Simulation summary

At the r²SCAN level, Cs2HgTe in Fm-3m, no. 225 shows a total magnetic moment per atom of 0.0 μB/atom.

According to PBEsol, CaReO3 in Pnma, no. 62 has a weak ferromagnetic magnetization μ_0M of 13.7 mT.

At the r2SCAN+U level, PbAc2MnO6 in Fm-3m, no. 225 shows an atomic volume of 15 Å^3/atom.

According to r2SCAN+rVV10, Cs2AgI2Cl4 in I4/mmm, no. 139 (remark: the magnetic order is undecided) has a total magnetic moment per atom of 0.1 μB/atom.

According to HSE06, Rb2KLuBr6 in P21/c has a calculated band gap of 5.6 eV.

At the r²SCAN level, Cu2Ni2MnF10 in P21/c (transition: Néel) shows a magnetic disordering energy of 27 meV per spin, a local magnetic moment ratio m_disordered/m_ordered of 101 % and a pressure of the spin-disordered paramagnetic state relative to the magnetically ordered state of 0.3 GPa.

At the PBE level, Cs2BaEuI6 in R3, no. 146 shows an E_form of -1.6 eV atom⁻¹.

At the r²SCAN level, TlSnS2 in C2/m, no. 12 shows an E_form of -0.4 eV atom⁻¹.

At the r2SCAN+rVV10 level, TlScZrS4 in C2/c shows a density ρ of 4.68 g/cm^3 and a cohesive energy of 5.21 eV atom⁻¹.

According to r²SCAN, LiCu2VO4 in Pc, no. 7 has an atomic volume of 11 Å^3/atom.

According to r²SCAN, SrPbO3 in R-3, no. 148 (remark: the crystal is unstable) has a ΔE for O2 release of 1.33 eV per molecule.

At the r2SCAN linear response, mean field level, K2Ca2CuO2(CO3)2 in Cmce, no. 64 shows a Néel temperature in the mean-field approximation (linear response) of 425 K.

According to PBE+U, FeCrO3 in R-3, no. 148 has an atomic volume of 10 Å^3/atom.

According to r²SCAN, rock-salt TaC in Fm-3m, no. 225 has a C-p PDOS at EF of 0.070 per eV per atom of any kind.

According to r2SCAN+rVV10, Li2GeC3I4 in P-3m1, no. 164 has an atomic volume of 25 Å^3/atom.

According to HSE06, Cs3Bi2Cl9 in R-3m, no. 166 has a calculated band gap of 3.9 eV. Experimentally, Cs3Bi2Cl9 (Pnma) has an optical gap of 3.28 eV (the energy of the exciton peak, at room temperature, by spectroscopic ellipsometry, on a single crystal).